Computed values

Within Boltzmann equation in PET-MAD, on a structure that the potential relaxed and DFT didn't, with Sn's mass set to 47.9, Ca2Sn3O8 (C2/m) (temperature: 300, grain: 20, mass of: Sn, mass: 47.9) is found to have a direction-averaged κ_L (20 nm grains, 300 K, MLIP phonon BTE, one element's mass altered) of 4.26 W m-1 K-1.
Within DFT-HSE06, RhBO₃ (#167) is found to have a calculated VBM–CBM gap of 3.14 eV.
Within DFT-r2SCAN, SrMgPt (#62) is found to have a ρ_calc of 7.07 g/cm³, an energy relative to competing phases of -35 meV per atom, a cohesive energy of 3.86 eV per atom and an electronic density of states at the Fermi level N(E_F) of 0.31 per eV per atom.
Within DFT-PBEsol, Li2PdGe (F-43m) (wavelength: 633, thickness: 10) is found to have a polarised reflectance contrast ΔR at 633 nm of 0 points and an a* minus b* in the CIE L*a*b* colour space of -52.9.
SrV2O6 (Pbcn) was studied in DFT-r2SCAN, where its phonon frequency with the largest IR intensity equals 584 cm⁻¹, its I_IR of the most intense line equals 2374 km/mol per formula unit, its volume-normalized sum of all IR mode intensities equals 106.16 km/mol per Å³, its fraction of the total IR intensity in the strongest line equals 20 % and its maximum zone-center phonon frequency without the nonanalytic correction equals 983 cm⁻¹.
MoF₃ (#167) was studied in DFT-r2SCAN, where its cell volume per atom equals 14.2 A^3/atom. In the lab, it shows a volume of 14.10 Å³/atom (diffraction).
Within DFT-r2SCAN, the (10-1) surface of LiNb2O5 (P1) is found to have a surface energy per unit area of 0.88 J m-2.
MgIn₅S₈ (#166) (spin-orbit: if heavy) was studied in DFT-r2SCAN, where its line resistivity at 8 nm linewidth and 300 K (square cross-section, r2SCAN with any spin-orbit coupling correction) equals 104.1 μΩ-cm.
Within DD-RSH-CAM with spin-orbit coupling, LiNbO3-type ZnTiO₃ is found to have a calculated DD-RSH-CAM minimum direct gap minus fundamental gap of 0.09 eV.
perovskite TlCrO₃ was studied in r²SCAN+U+rVV10, where its cell volume per atom equals 11.0 A^3/atom.
Ag₂CdSiTe₄ (#82) (carriers: electrons) was studied in DFT-HSE06, where its smallest principal electron effective mass (HSE06) equals 0.13 m_e, its largest principal electron effective mass (HSE06) equals 0.13 m_e, its assured m*_DOS,e (HSE06) equals 0.12 m_e, its n-type Fermi surface complexity factor N_v*K* from HSE06 equals 0.9, its assured n-type complexity factor calculated with the HSE06 hybrid functional equals 0.9 and its minimum vertical separation between the two lowest conduction bands near the CBM (HSE06) equals 1.02 eV.
CaNdMgTaO6 (Pc) was studied in DFT-HSE06, where its ρ_calc equals 6.64 g/cm³ and its energy relative to competing phases equals -16 meV per atom.
HfS3 (P21/m) was studied in r²SCAN+rVV10, where its shear elastic modulus equals 28 GPa and its Young's modulus of elasticity equals 70 GPa.
Within a photodiode's simulation (drift-diffusion, with HSE06's gap and AMSET on r²SCAN's bands), PbBi₂Se₄ (#166) (wavelength: 1000, thickness: 2500, diameter: 13, bias: 5, gap: HSE06, bands: semilocal) is found to have a photodiode cut-off frequency of 10.83 GHz, a quantum efficiency under 1000 nm illumination of 100 %, a bandwidth-efficiency product (BEP) of 10.83 GHz and a photodiode saturation current density of 3570.5 A/cm².
The (100) surface of Pd5Se2 (C2/c) was studied in DFT-r2SCAN, where its E_vac − E_F equals 5.04 eV.
The (310) face of NbW₂Mo₈ (#12) was studied in DFT-r2SCAN, where its E_vac − E_F equals 4.06 eV.